DFT results

Q: What does GGA-PBEsol give for L12 Pt3Fe in #221 (remark: not the ground state)?
A: The wavenumber of the lowest-lying optical phonon at the Brillouin zone centre (negative if imaginary) is 111.8 cm-1.

Task: estimate the r²SCAN result for Ga4Al2P3As3 in #156 (+1% [11-20] uniaxial strain, lateral dimensions fixed).
Answer: mean NN distance 2.402 Å, smallest first-neighbour distance of arsenic 2.427 Å and d_max from As to its first coordination shell 2.465 Å

Task: estimate the GGA-PBE result for Li2Sr2Mg2O5 in #164 (remark: without LO-TO splitting).
Answer: highest-frequency Γ mode without LO–TO splitting 614 cm-1

Task: estimate the PET-OMat-S (machine-learned potential) result for SnP3 (tin triphosphide) in #166 (uniaxial [0001] strain of +4.5%).
Answer: volume 22.0 A^3/atom
When unstrained SnP3 (R-3m) is measured, the volume is 20.65 Å³/atom (diffraction).